Calculated properties

* CeIrCoSi2 [F222]: PBEsol (remark: doubtful: the cells may be in different spin or electronic states, so their differences needn't come from the stated change) energy relative to the I-4m2 order -4.202 meV/atom
* C49 hafnium digermanide: PET-OMAD-S (machine-learned potential) volume 17 Å³/atom; vs experiment: volume 18.03 Å³/atom (diffraction)